Simulation summary

Formula & Space group & System & Theory & Result & measured \\
\hline
Fe$_{2}$AlB$_{2}$ & Cmmm & double counting: fixed, bands: r2scan, kelvin: 600 & r2SCAN+DMFT at 600 K with a fixed double counting, paramagnetic & energy gap from paramagnetic DMFT 0.0 eV & Fe2AlB2 (Cmmm): band gap 0 eV (metallic, no gap) \\
Na$_{3}$Fe$_{2}$IrAs$_{3}$ & Pmmn & double counting: fixed, bands: r2scan, kelvin: 600 & r2SCAN+DMFT at 600 K with a fixed double counting, paramagnetic & energy gap from paramagnetic DMFT 0.0 eV; largest dynamically screened local magnetic moment along a single axis in the paramagnetic phase (DMFT) 1.07 μ_B; maximum root-mean-square z component of the instantaneous local moment in DMFT 2.10 μ_B & - \\
MnSi$_{2}$ & Cmce & double counting: fixed, bands: pbesol, kelvin: 600 & PBEsol+DMFT at 600 K with a fixed double counting, paramagnetic & energy gap from paramagnetic DMFT 0.0 eV; m*/m$_{DFT}$ from DMFT 2.81; γ per formula unit (DMFT) 24.2 mJ/(mol K²); largest dynamically screened local magnetic moment along a single axis in the paramagnetic phase (DMFT) 1.07 μ_B; maximum root-mean-square z component of the instantaneous local moment in DMFT 2.04 μ_B & - \\
Co$_{3}$Ni$_{4}$ & I4/mmm & u: 5.0, double counting: fixed, bands: r2scan, kelvin: 600 & r2SCAN+DMFT at 600 K with U = 5 eV and a fixed double counting, paramagnetic & energy gap from paramagnetic DMFT 0.0 eV; largest dynamically screened local magnetic moment along a single axis in the paramagnetic phase (DMFT) 0.81 μ_B; maximum root-mean-square z component of the instantaneous local moment in DMFT 1.60 μ_B & - \\
SrLa$_{3}$Ni$_{2}$N$_{4}$ & Amm2 & double counting: fixed, bands: pbesol, kelvin: 600 & PBEsol+DMFT at 600 K with a fixed double counting, paramagnetic & energy gap from paramagnetic DMFT 0.0 eV; m*/m$_{DFT}$ from DMFT 2.08; γ per formula unit (DMFT) 32.3 mJ/(mol K²); largest dynamically screened local magnetic moment along a single axis in the paramagnetic phase (DMFT) 0.52 μ_B; maximum root-mean-square z component of the instantaneous local moment in DMFT 1.11 μ_B & - \\
ZrPdSi & Pnma & - & PBEsol+DMFT at 600 K with a fixed double counting, paramagnetic & energy gap from paramagnetic DMFT 0.0 eV; m*/m$_{DFT}$ from DMFT 1.00; γ per formula unit (DMFT) 0.5 mJ/(mol K²); maximum root-mean-square z component of the instantaneous local moment in DMFT 0.79 μ_B; largest dynamically screened local magnetic moment along a single axis in the paramagnetic phase (DMFT) 0.00 μ_B & - \\
Co$_{2}$Rh$_{4}$Be$_{3}$Al$_{2}$ & I4mm & - & PBEsol+DMFT at 600 K with a fixed double counting, paramagnetic & energy gap from paramagnetic DMFT 0.0 eV; m*/m$_{DFT}$ from DMFT 2.03; γ per formula unit (DMFT) 64.5 mJ/(mol K²); maximum root-mean-square z component of the instantaneous local moment in DMFT 1.55 μ_B; largest dynamically screened local magnetic moment along a single axis in the paramagnetic phase (DMFT) 0.75 μ_B & - \\
MnTh$_{2}$CN$_{2}$ & Immm & double counting: following, bands: pbesol, kelvin: 600 & PBEsol+DMFT at 600 K, paramagnetic & energy gap from paramagnetic DMFT 0.0 eV; long-time μ$_{loc}$ (DMFT) 2.73 μ_B; equal-time local moment from DMFT 3.09 μ_B & - \\
ordered HfZrMn$_{3}$In$_{0.5}$Ga$_{0.5}$ & P$\bar{3}$m1 & - & r2SCAN+DMFT at 600 K with a fixed double counting, paramagnetic & energy gap from paramagnetic DMFT 0.0 eV; long-time μ$_{loc}$ (DMFT) 1.80 μ_B & - \\
CuNb$_{2}$Te$_{4}$ & Pm & - & r2SCAN+DMFT at 600 K with a fixed double counting, paramagnetic & energy gap from paramagnetic DMFT 0.0 eV; m*/m$_{DFT}$ from DMFT 1.10; γ per formula unit (DMFT) 9.0 mJ/(mol K²); maximum root-mean-square z component of the instantaneous local moment in DMFT 1.73 μ_B; largest dynamically screened local magnetic moment along a single axis in the paramagnetic phase (DMFT) 0.16 μ_B & - \\
Zr2Ta2Mn3 & P6/mmm & j: 0.95, double counting: fixed, kelvin: 600 & r2SCAN+DMFT at 600 K with J = 0.95 eV and a fixed double counting, paramagnetic & energy gap from paramagnetic DMFT 0.0 eV; largest dynamically screened local magnetic moment along a single axis in the paramagnetic phase (DMFT) 1.87 μ_B; maximum root-mean-square z component of the instantaneous local moment in DMFT 2.80 μ_B & - \\
Ti$_{6}$NH & P$\bar{3}$1c & - & r2SCAN+DMFT at 600 K with a fixed double counting, paramagnetic & energy gap from paramagnetic DMFT 0.0 eV; m*/m$_{DFT}$ from DMFT 1.18; γ per formula unit (DMFT) 15.6 mJ/(mol K²); maximum root-mean-square z component of the instantaneous local moment in DMFT 1.60 μ_B; largest dynamically screened local magnetic moment along a single axis in the paramagnetic phase (DMFT) 0.11 μ_B & - \\
Co3Pd3GeSi2 & P-62m & double counting: fixed, bands: pbesol, kelvin: 600 & PBEsol+DMFT at 600 K with a fixed double counting, paramagnetic & energy gap from paramagnetic DMFT 0.0 eV; m*/m$_{DFT}$ from DMFT 1.71; γ per formula unit (DMFT) 36.4 mJ/(mol K²); largest dynamically screened local magnetic moment along a single axis in the paramagnetic phase (DMFT) 0.49 μ_B; maximum root-mean-square z component of the instantaneous local moment in DMFT 1.42 μ_B & - \\
MgV$_{2}$Pd$_{2}$ & I4/mmm & double counting: fixed, bands: r2scan, kelvin: 600 & r2SCAN+DMFT at 600 K with a fixed double counting, paramagnetic & energy gap from paramagnetic DMFT 0.0 eV; m*/m$_{DFT}$ from DMFT 1.50; γ per formula unit (DMFT) 26.0 mJ/(mol K²); largest dynamically screened local magnetic moment along a single axis in the paramagnetic phase (DMFT) 0.50 μ_B; maximum root-mean-square z component of the instantaneous local moment in DMFT 1.94 μ_B & - \\
CaCoBH & P4/nmm & - & PBEsol+DMFT at 600 K with a fixed double counting, paramagnetic & energy gap from paramagnetic DMFT 0.0 eV; m*/m$_{DFT}$ from DMFT 1.10; γ per formula unit (DMFT) 3.1 mJ/(mol K²); maximum root-mean-square z component of the instantaneous local moment in DMFT 1.39 μ_B; largest dynamically screened local magnetic moment along a single axis in the paramagnetic phase (DMFT) 0.00 μ_B & - \\
Ca$_{4}$Ti$_{3}$VN$_{8}$ & P4mm & double counting: fixed, bands: r2scan, kelvin: 600 & r2SCAN+DMFT at 600 K with a fixed double counting, paramagnetic & energy gap from paramagnetic DMFT 0.0 eV; largest dynamically screened local magnetic moment along a single axis in the paramagnetic phase (DMFT) 0.75 μ_B; maximum root-mean-square z component of the instantaneous local moment in DMFT 1.68 μ_B & - \\